Formula	Space group	System	Theory	Remark	Result	expt.
TiN	Fm-3m	in the unit cell of ZrN	r2SCAN	-	density of electronic states g(E) within roughly 0.2 eV on either side of the Fermi level 0.597 states/eV per atom; average band velocity magnitude at EF 5.394 10⁵ m/s; Voigt–Reuss–Hill shear modulus 83.33 GPa; E_Hill 189.8 GPa; elastic stiffness constant C11 143.3 GPa; elastic stiffness constant C12 59.67 GPa	unstrained TiN (NaCl type, Fm-3m): Young's modulus 390 GPa; unstrained TiN (cubic, Fm-3m): shear modulus 192 GPa
Ti5Al2C3	R-3m	+1% biaxial strain in the (0001) plane	PBEsol	-	density of electronic states g(E) within roughly 0.2 eV on either side of the Fermi level 0.300 states/eV per atom	-
rock-salt TaC	Fm-3m	at 3 GPa	r2SCAN	-	density of electronic states g(E) within roughly 0.2 eV on either side of the Fermi level 0.298 states/eV per atom; average band velocity magnitude at EF 10.13 10⁵ m/s	-
CrZrSr₂O₆	P4/mmm	-	PBE	-	density of electronic states g(E) within roughly 0.2 eV on either side of the Fermi level 0.384 states/eV per atom; spin polarization near the Fermi level 100 %; maximum spin magnetic moment on a single atom 2.070 Bohr magnetons	-
Ga₂In₂SeTe₃	Pmm2	-	PBE+D3	-	density of electronic states g(E) within roughly 0.2 eV on either side of the Fermi level 0.403 states/eV per atom	-
TiSeTe	-	sheet	PBEsol	-	density of electronic states g(E) within roughly 0.2 eV on either side of the Fermi level 0.435 states/eV per atom	-
Ti2Nb2CN3	Pmmm	-	PBEsol	doubtful: the k-mesh, or the interpolation on it, may be too coarse	density of electronic states g(E) within roughly 0.2 eV on either side of the Fermi level 0.397 states/eV per atom	-
GaCuO₂	I4mm	pressure: 8 GPa	LDA	-	density of electronic states g(E) within roughly 0.2 eV on either side of the Fermi level 0.307 states/eV per atom; average band velocity magnitude at EF 5.035 10⁵ m/s	-
In₂NSb	P-4m2	-	vdW-DF-cx	doubtful	density of electronic states g(E) within roughly 0.2 eV on either side of the Fermi level 0.409 states/eV per atom	-
CoRe₆Mo	P-6m2	-	SCAN	doubtful: the average over energy may be far from the value at the Fermi level itself, and can even change the other way	density of electronic states g(E) within roughly 0.2 eV on either side of the Fermi level 0.774 states/eV per atom	-
WNbO₄	Cmmm	-	r2SCAN+D3(BJ)	-	density of electronic states g(E) within roughly 0.2 eV on either side of the Fermi level 0.488 states/eV per atom	-
MoTiSi₂	Pmc2₁	+2.25% (100) biaxial strain	optB88-vdW	-	density of electronic states g(E) within roughly 0.2 eV on either side of the Fermi level 0.824 states/eV per atom	-
Ni₂PdPtSi₄	Pm	-2% (010) biaxial strain	PBEsol	-	density of electronic states g(E) within roughly 0.2 eV on either side of the Fermi level 0.308 states/eV per atom; energy difference ΔE with respect to the unstrained lattice 6.048 meV atom⁻¹; avg. in-plane stress (+ = tension) -3.704 GPa	-
As₂AlNP₂	P3m1	-	PBEsol	-	density of electronic states g(E) within roughly 0.2 eV on either side of the Fermi level 0.369 states/eV per atom	-
PtSeTe	P3m1	-	vdW-DF-C09	-	density of electronic states g(E) within roughly 0.2 eV on either side of the Fermi level 0.330 states/eV per atom; average band velocity magnitude at EF 5.443 10⁵ m/s	-
TaTiC2	R-3m	+2.4% uniaxial strain along [1-100]	r2SCAN	-	density of electronic states g(E) within roughly 0.2 eV on either side of the Fermi level 0.284 states/eV per atom; average band velocity magnitude at EF 6.922 10⁵ m/s	-
SnSb₂Se₂Te₂	R-3m	+1.6% (0001) biaxial strain	r2SCAN	-	density of electronic states g(E) within roughly 0.2 eV on either side of the Fermi level 0.360 states/eV per atom; avg. in-plane stress (+ = tension) 1.062 GPa	-
PbSnGe2	R3m	-	SCAN	-	density of electronic states g(E) within roughly 0.2 eV on either side of the Fermi level 0.124 states/eV per atom	-
PbRu2SnO6	P4/mmm	-	PBEsol	-	density of electronic states g(E) within roughly 0.2 eV on either side of the Fermi level 1.009 states/eV per atom	-
Al₃AuLa	I4mm	pressure: 3 GPa	PW91	-	density of electronic states g(E) within roughly 0.2 eV on either side of the Fermi level 0.251 states/eV per atom	-
InCuNi	P3m1	-	PBE	-	density of electronic states g(E) within roughly 0.2 eV on either side of the Fermi level 0.512 states/eV per atom; average band velocity magnitude at EF 5.713 10⁵ m/s	-
NbSe₂	P6₃/mmc	pressure: 2 GPa	LDA	-	density of electronic states g(E) within roughly 0.2 eV on either side of the Fermi level 0.818 states/eV per atom	-
VWCN	R3m	-1% uniaxial strain along [0001]	LAK	-	density of electronic states g(E) within roughly 0.2 eV on either side of the Fermi level 0.421 states/eV per atom; average band velocity magnitude at EF 4.654 10⁵ m/s	-
FeAl	Pm-3m	+1% uniaxial strain along [001]	RPBE	-	density of electronic states g(E) within roughly 0.2 eV on either side of the Fermi level 1.159 states/eV per atom; average band velocity magnitude at EF 2.908 10⁵ m/s; spin polarization near the Fermi level -78.36 %; maximum spin magnetic moment on a single atom 0.773 Bohr magnetons; energy difference ΔE with respect to the unstrained lattice 0.515 meV atom⁻¹; stress along the uniaxial loading direction (positive for tension) 1.310 GPa	unstrained FeAl (Pm-3m): ordered moment 0 μB (for Fe)